{"compound": "Cs-Na-Bi compound CsNa2Bi", "space_group": "R3m", "method": "SevenNet-0 (machine-learned potential)", "volume [A^3/atom]": 45.4}
{"compound": "V2MoSe6", "space_group": "P-6m2", "system": "+2% uniaxial strain along [11-20]", "method": "r²SCAN+rVV10", "volume [A^3/atom]": 21.5}
{"compound": "Ti3VAl2N2 (titanium vanadium aluminum nitride)", "space_group": "P-3m1", "system": "P-3m1 site ordering, fraction of unlike pairs = 0%", "method": "PBEsol", "volume [A^3/atom]": 12.6}
{"compound": "Li2HgSiSSe3", "space_group": "Cm", "method": "PBEsol", "volume [A^3/atom]": 22.9}
{"compound": "Cu2InBi", "space_group": "Pmm2", "method": "PET-OMat-S (machine-learned potential)", "volume [A^3/atom]": 20.6}
{"compound": "K2AgCl (potassium silver chloride)", "space_group": "Cmcm", "method": "r²SCAN", "volume [A^3/atom]": 33.9}
{"compound": "Ti-Nb-W-Al compound TiNb3W3Al", "space_group": "R3", "system": "+1.5% axial strain in the [11-20] direction", "method": "HSE06", "volume [A^3/atom]": 16.6}
{"compound": "C (carbon)", "space_group": "R-3m", "system": "+1% axial strain in the [0001] direction", "method": "GFN1-xTB (tight binding)", "volume [A^3/atom]": 8.7, "experiment": "unstrained C (Fd-3m): volume = 5.67 Å³/atom (283 K, diffraction)"}
{"compound": "Sc6BC", "space_group": "P2/m", "method": "PBEsol", "volume [A^3/atom]": 19.8}
{"compound": "NbMn3Ga2C2 (niobium manganese gallium carbide)", "space_group": "P3m1", "system": "NM calculation", "method": "PBEsol", "volume [A^3/atom]": 11.5}
{"compound": "Ti4C3O", "space_group": "R-3m", "method": "r²SCAN", "volume [A^3/atom]": 10.1}
{"compound": "Y-Co-Ni-Ga compound YCo2NiGa4", "space_group": "R-3m", "method": "PBEsol", "volume [A^3/atom]": 14.6}
{"compound": "Ti2WAl2", "space_group": "P4/mbm", "method": "PBEsol", "volume [A^3/atom]": 15.7}
{"compound": "IrPdSi2 (iridium palladium silicide)", "space_group": "Pmc21", "method": "PBEsol", "volume [A^3/atom]": 14.3}
{"compound": "C16H24Cl2N2O4", "space_group": "P-1", "method": "PET-OMAD-S+D3(BJ) (machine-learned potential)", "volume [A^3/atom]": 8.3, "experiment": "volume = 8.71 Å³/atom (100 K, diffraction)"}
{"compound": "InSc2CSn", "space_group": "P4/mmm", "method": "LAK", "volume [A^3/atom]": 19.7}
{"compound": "TiBr2I2", "space_group": "Cmmm", "method": "rev-vdW-DF2", "volume [A^3/atom]": 32.2}
{"compound": "C7H5NS5", "space_group": "P-1", "system": "-0.5% axial strain in the [100] direction", "method": "rVV10", "volume [A^3/atom]": 13.7}
{"compound": "In4GaN5", "space_group": "I-4", "system": "+1.2% biaxial strain in the (001) plane", "method": "GFN1-xTB (tight binding)", "volume [A^3/atom]": 16.5}
{"compound": "C13H6Cl2N3O2", "space_group": "P21/c", "system": "-1.5% biaxial strain parallel to (001)", "method": "rVV10", "volume [A^3/atom]": 11.6, "experiment": "unstrained C13H6Cl2N3O2 (P21/c): volume = 12.42 Å³/atom (293 K, diffraction)"}
{"compound": "Pd-In compound PdIn", "space_group": "Pm-3m", "method": "r²SCAN", "volume [A^3/atom]": 17.4}
{"compound": "Cd2HgZnS4 (cadmium mercury zinc sulfide)", "space_group": "Pm", "system": "+3% biaxial strain parallel to (001)", "method": "Stillinger-Weber (force field)", "volume [A^3/atom]": 24.4}
{"compound": "Ge3Si4C3", "space_group": "R3m", "method": "PBEsol", "volume [A^3/atom]": 14.7}
{"compound": "Ru-In compound RuIn2", "space_group": "P4/mmm", "method": "HSE06", "volume [A^3/atom]": 20.9}
{"compound": "Sc-Zr-Ti-Sn compound ScZr4TiSn4", "space_group": "P4/m", "method": "PET-OMat-S (machine-learned potential)", "volume [A^3/atom]": 22.6}
{"compound": "HgSe (mercuric selenide)", "space_group": "P63/mmc", "method": "vdW-DF3-opt1", "volume [A^3/atom]": 28.5, "experiment": "HgSe (F-43m): volume = 28.07 Å³/atom (diffraction)"}
{"compound": "Ag-Pd-Sn compound Ag2PdSn", "space_group": "P3m1", "method": "PBEsol", "volume [A^3/atom]": 17.9}
{"compound": "Au2ZnSiSe4", "space_group": "Pmn21", "method": "r²SCAN", "volume [A^3/atom]": 24.4}
{"compound": "Sc-Co-Ag compound Sc3CoAg2", "space_group": "Cmmm", "system": "+1.2% biaxial strain parallel to (001)", "method": "HISS", "volume [A^3/atom]": 18.6}
{"compound": "Ni-Au-Pd-Ga compound NiAuPd3Ga", "space_group": "P-6m2", "method": "optPBE-vdW", "volume [A^3/atom]": 15.4}
{"compound": "Ag2PdO2", "space_group": "Immm", "method": "BEEF-vdW", "volume [A^3/atom]": 14.2, "experiment": "volume = 13.56 Å³/atom (diffraction)"}
{"compound": "Co-Pt-Sn compound CoPt6Sn", "space_group": "P4/mmm", "system": "+1% biaxial strain parallel to (001)", "method": "r²SCAN", "volume [A^3/atom]": 15.6}